compound & symmetry & lab value & method & long-wavelength limit of the optical refractive index n$_∞$ & high-frequency dielectric constant ε$_∞$ & refractive index at a wavelength of 589 nm & long-wavelength birefringence & birefringence at 589 nm & threshold energy for direct absorption of 1 per micrometer [eV] \\
\hline
2H-molybdenum diselenide & #194 & refractive index = 4.83 (2H, at 750 nm, Kramers-Kronig reflectivity), electronic permittivity = 17.1 (2H, in the basal plane, infrared reflectivity), size of the birefringence = 1.44 (layered, uniaxial, at 1550 nm, optically negative, spectroscopic ellipsometry) & r2SCAN+rVV10 shifted to the HSE06 gap & 3.58 & 12.8 & 4.31 & 0.778 & 1.334 & 1.87 \\
Na$_2$Pb$_3$Se$_6$Th & #12 & - & r2SCAN shifted to the HSE06 gap with spin–orbit coupling & 2.99 & 8.95 & 3.53 & 0.125 & 0.154 & 1.95 \\